Calculated properties

At the LAK level, LuB2C2 (I4/mcm, No. 140) shows a calculated band gap of 0.0 eV. In experiments on LuB2C2 (phase not stated), the band gap is 0 eV (a metal, no gap).
At the GGA-PBEsol level, VGeP (P4/nmm, No. 129) shows an elastic constant C33 of 395.4 GPa, an elastic constant C44 of 86.88 GPa, a Poisson's ratio (Hill average) of 0.211, a longitudinal speed of sound in a polycrystal of 7.137 km/s, a transverse speed of sound in a polycrystal of 4.317 km/s and an elastic Debye temperature of 591.3 K.
According to PET-OMAD-S (machine-learned potential), GaInAg2SSe3 (P1, No. 1) has a bulk modulus of 53 GPa.
At the HSE level, indium gallium aluminum nitride (In3Ga2Al2N7) (I-4m2, No. 119) shows a lowest optical phonon at the zone centre (negative if imaginary) of 75.81 cm⁻¹.
At the GGA-PBEsol level, MnCs2I5Br (I4mm, No. 107) shows a formation energy of -1.1 eV per atom.
At the r²SCAN0 level, beryllium mercury zinc telluride (BeHg2ZnTe4) (Pmm2, No. 25) shows a calculated band gap of 2.1 eV.
According to HSE, molybdenum zirconium tin selenide (MoZrSnSe6) (R3, No. 146) (remark: doubtful: the gap is so narrow that the bands may be inverted) has an electron effective mass of 0.73 electron masses.
At the HSE level, beta1-Ni3Si (uniaxially strained by -1% along [110]) (remark: without LO-TO splitting) shows a highest zone-center phonon of 341 cm⁻¹.
According to LDA, cobalt gold silicide (Co2AuSi2) (P4/mbm, No. 127) has a calculated band gap of 0.0 eV.
At the r²SCAN level, barium rhodium cobalt arsenide (BaRhCoAs2) (F222, No. 22) shows a density of 7.305 g/cm³, a mean distance to the nearest neighbour of 2.588 Å and a mean distance from Ba to its 8 nearest neighbours of 3.396 Å.
At the PET-OMAD-S (machine-learned potential) level, titanium tungsten carbide (TiWC) (Cm, No. 8) shows a shear modulus (Hill average) of 126.5 GPa, a Young's modulus (Hill average) of 324.6 GPa, a Poisson's ratio (Hill average) of 0.282, a longitudinal speed of sound in a polycrystal of 6.185 km/s, a transverse speed of sound in a polycrystal of 3.406 km/s and an elastic Debye temperature of 488.7 K.
At the r²SCAN level, chalcopyrite CdSiAs2 (I-42d, No. 122) shows a formation energy of -0.2 eV per atom. When it is measured, the formation enthalpy is -74.5 kJ/mol.
According to AFQMC, lithium oxide (LiO) (C2/m, No. 12) has a cohesive energy of 3.739 eV/atom.
At the r²SCAN+rVV10 level, α-SnSe (Pnma) shows a lattice constant a of 11.58 Å, a lattice constant b of 4.126 Å, a lattice constant c of 4.572 Å, a density of 6.010 g/cm³ and a mean distance to the nearest neighbour of 2.753 Å. Measurements on it find a = 11.48 Å (orthorhombic Pnma, Pnma setting, powder X-ray diffraction, on the paper's own axes) and a density of 6.179 g/cm³ (273 K).
At the r²SCAN level, magnesium indium aluminum selenide (MgInAlSe4) (I-4, No. 82) (under biaxial strain of +0.5% in the (110) plane) shows a lattice constant c of 11.00 Å, a density of 4.135 g/cm³, a mean distance to the nearest neighbour of 2.455 Å, a shortest distance from In to its first shell of neighbours of 2.603 Å, a longest distance from In to its first shell of neighbours of 2.607 Å and a strain normal to the (110) plane of -0.368 %.
At the HSE12s level, intermetallic AgNi7 (P4/mmm, No. 123) (cell parameters taken from AgCu7) shows a magnetic moment of 0.9 μB per atom.
At the LDA level, intermetallic Pd4Al3 (Immm, No. 71) (remark: doubtful: it includes the strain energy of another functional's geometry) shows a formation energy of -0.8 eV per atom.
According to PET-MAD-S 1.6 (machine-learned potential), intermetallic MgLa4Cu (P4/mmm, No. 123) (remark: doubtful: it relaxed to a cell whose proportions differ from the given one's by over 8%; without LO-TO splitting) has a highest zone-center phonon of 190 cm⁻¹.
At the LDA level, Zn2OCl2 (P-3m1, No. 164) shows a bulk modulus of 49 GPa.
According to PBEsol+DMFT, manganese platinum oxide (MnPtO4) (I41md, No. 109) has a largest lasting moment of a d shell in the paramagnet of 2.941 μB and a largest instantaneous moment of a d shell of 3.135 μB.
At the HSE level, Al3BNP3 (Cm) (at 2 GPa) shows a calculated band gap of 0.9 eV.
At the M06-HF level, indium aluminum nitride (In2AlN3) (I-4m2, No. 119) ((001) in-plane biaxial strain of +1.5%, no out-of-plane cell relaxation) shows a calculated band gap of 7.6 eV.
At the LDA level, magnesium copper nickel carbide (MgCuNi2C) (P4/mmm, No. 123) shows a volume of 11 Å³ per atom.
At the r²SCAN level, strontium scandium niobium oxide (Sr2ScNbO6) (C2/m, No. 12) (applied [001]–[010] shear of +2.4%) shows a lowest optical phonon at the zone centre (negative if imaginary) of 42.36 cm⁻¹, a mean electronic relative permittivity of 4.515 and a long-wavelength refractive index (mean over directions) of 2.125.
At the HSE level, RbHS (Cmcm, No. 63) (4.5 GPa) shows a calculated band gap of 4.1 eV.
At the LDA level, SiGe9 (Cm) (remark: doubtful: it includes the strain energy of another functional's geometry) shows a formation energy of 0.0 eV per atom.
At the SOGGA level, intermetallic NbCuCo4 (F-43m, No. 216) shows a formation energy of -0.1 eV per atom.
At the BEEF-vdW level, intermetallic SrPtGa3 (I4mm, No. 107) (5 GPa) shows a volume of 20 Å³ per atom.
According to MS-B86bl, Cs3KRb2Au3Cl3 (Cm) has a calculated smallest direct gap of 3.331 eV.
According to r²SCAN, Hf3VP4 (P3m1) (remark: doubtful; without LO-TO splitting) has a highest zone-center phonon of 380 cm⁻¹.
At the rVV10 level, PtSnS3Se (Cm, No. 8) shows a hole mass (harmonic mean over directions) of 0.442 m_e, a shear modulus (Hill average) of 22.64 GPa, a Young's modulus (Hill average) of 57.07 GPa and a Poisson's ratio (Hill average) of 0.261.
At the WC level, AlLaPAs (Cc, No. 9) (cell parameters taken from InAlPAs) shows a calculated band gap of 0.3 eV.